[r2SCAN] monoclinic zirconium(IV) selenide [P21/m]: bandgap pressure coefficient αP = -51.3 meV/GPa, calculated band gap volume deformation potential = 3.33 eV, calculated direct band gap deformation potential ∂Eg,dir/∂ln V = 3.21 eV, K = 65.0 GPa
[r²SCAN+U] monoclinic Cu2CoF9 [C2/m]: bandgap pressure coefficient αP = 21.0 meV/GPa, calculated band gap volume deformation potential = -2.42 eV, calculated direct band gap deformation potential ∂Eg,dir/∂ln V = -2.34 eV, d ln M/d ln V = 0.06, K = 115 GPa
[r2SCAN] teepleite (Na2[B(OH)4]Cl): bandgap pressure coefficient αP = 116 meV/GPa, calculated band gap volume deformation potential = -4.30 eV, calculated direct band gap deformation potential ∂Eg,dir/∂ln V = -4.30 eV, K = 37.1 GPa
[r2SCAN] tetragonal Sr2BeGe2O7 [P-421m]: bandgap pressure coefficient αP = 43.8 meV/GPa, calculated band gap volume deformation potential = -4.42 eV, K = 101 GPa
[r²SCAN+rVV10] SrCaSn2S4 [P2/m]: bandgap pressure coefficient αP = -24.4 meV/GPa, calculated band gap volume deformation potential = 1.45 eV, calculated direct band gap deformation potential ∂Eg,dir/∂ln V = 1.45 eV, K = 59.5 GPa
[r²SCAN+rVV10] Hg11Ga4As4Br16 [C2/m]: bandgap pressure coefficient αP = 139 meV/GPa, calculated band gap volume deformation potential = -2.54 eV, calculated direct band gap deformation potential ∂Eg,dir/∂ln V = -2.55 eV, K = 18.3 GPa
[r²SCAN+U] Mn2CrTaO6 [R3]: bandgap pressure coefficient αP = 11.0 meV/GPa, calculated band gap volume deformation potential = -2.17 eV, calculated direct band gap deformation potential ∂Eg,dir/∂ln V = -2.17 eV, d ln M/d ln V = 0.15, K = 197 GPa
[r²SCAN+rVV10] orthorhombic Ba2BiFeSe5 [Pnma]: bandgap pressure coefficient αP = -62.3 meV/GPa, calculated band gap volume deformation potential = 1.99 eV, calculated direct band gap deformation potential ∂Eg,dir/∂ln V = 1.79 eV, d ln M/d ln V = 0.15, K = 32.0 GPa
[r²SCAN+rVV10] C14H18Cu2N2O14 [P-1]: bandgap pressure coefficient αP = -85.1 meV/GPa, calculated band gap volume deformation potential = 1.81 eV, calculated direct band gap deformation potential ∂Eg,dir/∂ln V = 1.78 eV, K = 21.2 GPa
[r2SCAN] tetragonal tin(IV) oxide [I4/m]: bandgap pressure coefficient αP = 76.5 meV/GPa, calculated band gap volume deformation potential = -7.99 eV, calculated direct band gap deformation potential ∂Eg,dir/∂ln V = -6.90 eV, K = 105 GPa; vs measured: SnO2 (cassiterite, P42/mnm): bulk modulus 200 GPa (isothermal)
[r2SCAN] double perovskite Ca2ScSbO6: bandgap pressure coefficient αP = 42.4 meV/GPa, calculated band gap volume deformation potential = -6.93 eV, calculated direct band gap deformation potential ∂Eg,dir/∂ln V = -7.61 eV, K = 163 GPa
[r²SCAN+rVV10] orthorhombic SrGeSe2 [Pmc21]: bandgap pressure coefficient αP = -20.0 meV/GPa, calculated band gap volume deformation potential = 0.87 eV, calculated direct band gap deformation potential ∂Eg,dir/∂ln V = 1.47 eV, K = 43.3 GPa
[r²SCAN+rVV10] monoclinic C10H5F5Fe [P21/m]: bandgap pressure coefficient αP = -6.4 meV/GPa, calculated band gap volume deformation potential = 0.08 eV, calculated direct band gap deformation potential ∂Eg,dir/∂ln V = 0.03 eV, K = 12.5 GPa
[r²SCAN+rVV10] monoclinic In2ZrSe3 [P21/m]: bandgap pressure coefficient αP = -147 meV/GPa, calculated band gap volume deformation potential = 3.25 eV, K = 22.1 GPa
[r²SCAN+U] KCrO2 [P63/mmc]: bandgap pressure coefficient αP = 10.8 meV/GPa, calculated band gap volume deformation potential = -1.39 eV, calculated direct band gap deformation potential ∂Eg,dir/∂ln V = -1.50 eV, d ln M/d ln V = 0.20, K = 128 GPa
[r2SCAN] La2HfSe5 [Pnma]: bandgap pressure coefficient αP = -6.3 meV/GPa, calculated band gap volume deformation potential = 0.41 eV, calculated direct band gap deformation potential ∂Eg,dir/∂ln V = 0.41 eV, K = 65.8 GPa
[r²SCAN+rVV10] monoclinic caesium copper trichloride [C2/m]: bandgap pressure coefficient αP = -42.5 meV/GPa, calculated band gap volume deformation potential = 0.86 eV, calculated direct band gap deformation potential ∂Eg,dir/∂ln V = 0.73 eV, d ln M/d ln V = 0.03, K = 20.3 GPa; vs measured: CsCuCl3 (distorted hexagonal perovskite, P6522): bulk modulus 17 GPa (300 K, synchrotron powder XRD in diamond anvil cell)
[r²SCAN+U] Ba3MnGe2O8 [P-3m1]: bandgap pressure coefficient αP = 1.8 meV/GPa, calculated band gap volume deformation potential = -0.17 eV, calculated direct band gap deformation potential ∂Eg,dir/∂ln V = 0.16 eV, d ln M/d ln V = 0.02, K = 91.2 GPa
[r2SCAN] hexagonal La3CdAlS7 [P63]: bandgap pressure coefficient αP = -51.5 meV/GPa, calculated band gap volume deformation potential = 2.90 eV, calculated direct band gap deformation potential ∂Eg,dir/∂ln V = 2.62 eV, K = 56.4 GPa
[r2SCAN] tetragonal YBiCu2O2S2 [P4mm]: bandgap pressure coefficient αP = 56.4 meV/GPa, calculated band gap volume deformation potential = -5.34 eV, calculated direct band gap deformation potential ∂Eg,dir/∂ln V = -6.37 eV, K = 94.6 GPa
[r2SCAN] AgF3 [Im-3]: bandgap pressure coefficient αP = 207 meV/GPa, calculated band gap volume deformation potential = -3.73 eV, calculated direct band gap deformation potential ∂Eg,dir/∂ln V = -1.74 eV, d ln M/d ln V = -3.12, K = 18.0 GPa
[r2SCAN] monoclinic GaAl2N3 [Cm]: bandgap pressure coefficient αP = 38.9 meV/GPa, calculated band gap volume deformation potential = -8.04 eV, calculated direct band gap deformation potential ∂Eg,dir/∂ln V = -8.04 eV, K = 207 GPa
[r2SCAN] triclinic LiSrP3O9 [P-1]: bandgap pressure coefficient αP = 70.3 meV/GPa, calculated band gap volume deformation potential = -3.08 eV, calculated direct band gap deformation potential ∂Eg,dir/∂ln V = -3.36 eV, K = 43.7 GPa
[r²SCAN+U] Ba2CeTaO6 [C2/m]: bandgap pressure coefficient αP = -37.7 meV/GPa, calculated band gap volume deformation potential = 5.03 eV, calculated direct band gap deformation potential ∂Eg,dir/∂ln V = 4.97 eV, d ln M/d ln V = 0.04, K = 133 GPa
[r²SCAN+U] triclinic CuFeF5 [P-1]: bandgap pressure coefficient αP = 4.9 meV/GPa, calculated band gap volume deformation potential = -0.16 eV, calculated direct band gap deformation potential ∂Eg,dir/∂ln V = -0.31 eV, d ln M/d ln V = -0.01, K = 32.8 GPa
[r²SCAN+U] orthorhombic V3OF7 [C2221]: bandgap pressure coefficient αP = -10.2 meV/GPa, calculated band gap volume deformation potential = 0.88 eV, calculated direct band gap deformation potential ∂Eg,dir/∂ln V = 0.83 eV, d ln M/d ln V = 0.13, K = 86.3 GPa
[r²SCAN+rVV10] rhombohedral ordered GeSe0.5S0.5 [R3m]: bandgap pressure coefficient αP = -610 meV/GPa, calculated band gap volume deformation potential = 8.46 eV, K = 13.9 GPa
[r²SCAN+U] triclinic BaCoRhO6 [P1]: bandgap pressure coefficient αP = -12.6 meV/GPa, calculated band gap volume deformation potential = 1.24 eV, calculated direct band gap deformation potential ∂Eg,dir/∂ln V = 0.97 eV, d ln M/d ln V = 0.35, K = 98.5 GPa
[r²SCAN+rVV10] rhombohedral FrAcS2 [R-3m]: bandgap pressure coefficient αP = -34.1 meV/GPa, calculated band gap volume deformation potential = 1.32 eV, calculated direct band gap deformation potential ∂Eg,dir/∂ln V = 1.85 eV, K = 38.5 GPa
[r2SCAN] cubic Ca6GeO8 [Fm-3m]: bandgap pressure coefficient αP = 33.4 meV/GPa, calculated band gap volume deformation potential = -3.87 eV, calculated direct band gap deformation potential ∂Eg,dir/∂ln V = -3.41 eV, K = 116 GPa
[r2SCAN] orthorhombic LaAuOSe [Cmme]: bandgap pressure coefficient αP = -18.2 meV/GPa, calculated band gap volume deformation potential = 1.41 eV, calculated direct band gap deformation potential ∂Eg,dir/∂ln V = 1.87 eV, K = 77.3 GPa
[r²SCAN+U] monoclinic Mn4OF8 [Cc]: bandgap pressure coefficient αP = -55.0 meV/GPa, calculated band gap volume deformation potential = 1.65 eV, calculated direct band gap deformation potential ∂Eg,dir/∂ln V = 1.65 eV, d ln M/d ln V = 0.03, K = 29.9 GPa